Computed values

With r2SCAN+rVV10+SOC, we obtain for GaB$_{4}$P$_{4}$Sb (I$\bar{4}$) an average volume per atom of 14.2 A^3/atom.
With PET-MAD-S 1.6 (machine-learned potential), we obtain for Mg2Zn3S2Te3 (R3m) a softest optical mode frequency at q = 0 (negative if unstable) of 28.79 1/cm, a direction-averaged lattice contribution to the thermal conductivity at room temperature of 6.481 W/(m K), a lattice thermal conductivity perpendicular to the c axis at room temperature of 7.496 W/(m K) and a directionally averaged lattice thermal conductivity at room temperature without isotope scattering of 6.666 W/(m K).
With HSE06 hybrid DFT, we obtain for LaYAgZn (F-43m) a ΔH$_{f}$ of -0.31 eV/atom.
With DFT (PBEsol), we obtain for lithium hexafluoroarsenate(V) (R$\bar{3}$) (remark: doubtful) a unit-cell edge length a of 5.073 Å. In experiments on it, a = 5.016, c = 13.028 Å (powder XRD).
With HISS, we obtain for MgGeZn$_{3}$O$_{5}$ (Imm2) a computed minimum direct band gap of 2.135 eV.
Calculations on Ti$_{2}$SiN (R3m) with HSE06 hybrid DFT yield a DOS within ~0.2 eV of E$_{F}$ of 0.230 states/eV per atom and an avg. Fermi velocity v$_{F}$ of 7.145 10⁵ m/s.
With HSE06 hybrid DFT, we obtain for Pb3CdS2Se2 (R3m) (-4.5% uniaxial strain along [11-20], other dimensions held) a softest optical mode frequency at q = 0 (negative if unstable) of 34.09 1/cm.
With HSE06 hybrid DFT, we obtain for Nb$_{5}$Cr (Cmmm) ((010) in-plane biaxial strain of -2.4%) a DOS within ~0.2 eV of E$_{F}$ of 0.949 states/eV per atom, a strain energy of 7.949 meV/atom and a direction-averaged in-plane stress σ$_{ip}$ (positive for tension) of -2.276 GPa.
With r2SCAN+rVV10, we obtain for Ti4NbCo5 (P4/mmm) a net magnetization of 0.55 μ_B/atom.
With GFN1-xTB (tight binding), we obtain for Ti3SSe5 (P3m1) (remark: doubtful: it relaxed to a cell whose proportions differ from the given one's by over 8%) a computed bandgap energy of 0.00 eV.
Calculations on MgYZr2C (P4/mmm) with SCAN yield a DOS within ~0.2 eV of E$_{F}$ of 0.610 states/eV per atom.
Calculations on ordered GeSe$_{0.5}$Te$_{0.5}$ (R3m) (under biaxial strain of +3% in the (0001) plane, other dimensions fixed) with rev-vdW-DF2 yield a strain energy of 13.89 meV/atom and a direction-averaged in-plane stress σ$_{ip}$ (positive for tension) of 2.626 GPa.